First-principles data

According to hybrid DFT (HSE06), Ga2Al4P3Sb3 (P3m1) (at the lattice parameters of Ga2Al4P3As3) has a theoretical lowest direct band-gap energy E_dir of 0.518 eV.
Experiment gives Al0.5In0.5N (alloy, wurtzite, P63mc) an optical gap of 2.56 eV (film, sputtered on sapphire, degenerate n-type 10^20-10^21 cm-3, Burstein-Moss shifted). At the hybrid DFT (HSE06) level, InAlN2 (Pmn21) (+1.6% [010] uniaxial strain) shows a theoretical lowest direct band-gap energy E_dir of 2.122 eV.
According to DD-RSH-CAM, Na3Ba3P2Sb (P-62m) has a theoretical lowest direct band-gap energy E_dir of 1.720 eV.
At the hybrid DFT (HSE06) level, In2TaNbO8 (P2) (-1.5% (010) biaxial strain) shows a theoretical lowest direct band-gap energy E_dir of 5.227 eV.
According to rev-vdW-DF2, Cs2LiScCl6 (Fm-3m) (pressure: 1 GPa) has a theoretical lowest direct band-gap energy E_dir of 3.728 eV.
According to r2SCAN+D3(BJ), HfSnPtSe6 (R3) (+2.4% (0001) biaxial strain) has a theoretical lowest direct band-gap energy E_dir of 1.115 eV.
At the hybrid DFT (HSE06) level, Li5PSe (P4/mmm) (on the lattice of Li5PS) shows a theoretical lowest direct band-gap energy E_dir of 2.832 eV.
At the MVS level, BaMg2As2 (I4/mmm) shows a theoretical lowest direct band-gap energy E_dir of 1.737 eV.
According to N12-SX, Sc2FeRuIn2 (Amm2) (+3.6% uniaxial strain along [100], other dimensions held) has a theoretical lowest direct band-gap energy E_dir of 0.857 eV.
According to hybrid DFT (HSE06), CsNO3 (R3m) has a theoretical lowest direct band-gap energy E_dir of 5.227 eV.
According to TASK, Ca3AsBr3 (Pm-3m) has a theoretical lowest direct band-gap energy E_dir of 2.871 eV.
At the DFT (PBEsol) level, MgAgCl3 (R-3) shows a theoretical lowest direct band-gap energy E_dir of 3.010 eV.
At the MS-B86bl level, Pb3SeO4I2 (Amm2) shows a theoretical lowest direct band-gap energy E_dir of 1.764 eV.
According to hybrid DFT (HSE06), Mg2PbSnS4 (Pmm2) (at the lattice parameters of Mg2PbSnSe4) has a theoretical lowest direct band-gap energy E_dir of 1.969 eV.
In experiments on unstrained AlP (F-43m), the smallest direct gap is 3.56 eV (300 K). At the hybrid DFT (HSE06) level, AlP (P42/mnm) (at the lattice parameters of AlAs) shows a theoretical lowest direct band-gap energy E_dir of 2.635 eV.
In experiments on LaWN3 (R3c), the smallest direct gap is 2.2 eV (powder). According to HISS, LaWN3 (Pmc21) has a theoretical lowest direct band-gap energy E_dir of 2.347 eV.
Experimentally, unstrained SiC (cubic, F-43m) has a smallest direct gap of 6.0 eV (300 K). According to r2SCAN+rVV10, 2H-SiC ((11-20) in-plane biaxial strain of +1.5%, no out-of-plane cell relaxation) has a theoretical lowest direct band-gap energy E_dir of 4.418 eV.
As measured, unstrained InGaZnO4 (R-3m) has a band gap of 3.5 eV (single crystal). At the DFT (PBEsol) level, InGaZnO4 (R3m) (-3% biaxial strain in the (11-20) plane, other dimensions held) shows a theoretical lowest direct band-gap energy E_dir of 1.427 eV.
According to hybrid DFT (HSE06), Mg2Cd4TeSSe4 (C2/m) has a theoretical lowest direct band-gap energy E_dir of 0.422 eV.
At the hybrid DFT (HSE06) level, LiCuS (P63/mmc) shows a theoretical lowest direct band-gap energy E_dir of 2.154 eV.
According to DD-r2SCANH, Zn4As2IBr (I-4) (+0.8% (100) biaxial strain) has a theoretical lowest direct band-gap energy E_dir of 2.540 eV.
Measurements on SrTe (Fm-3m) at ambient pressure find a smallest direct gap of 3.6 eV (optical spectroscopy). At the hybrid DFT (HSE06) level, SrTe (P63/mmc) (pressure: 1.5 GPa) shows a theoretical lowest direct band-gap energy E_dir of 2.818 eV.
According to hybrid DFT (HSE06), InAl3N3P (Pm) has a theoretical lowest direct band-gap energy E_dir of 0.751 eV.
According to TASK, SrB2SiO6 (R-3) has a theoretical lowest direct band-gap energy E_dir of 7.923 eV.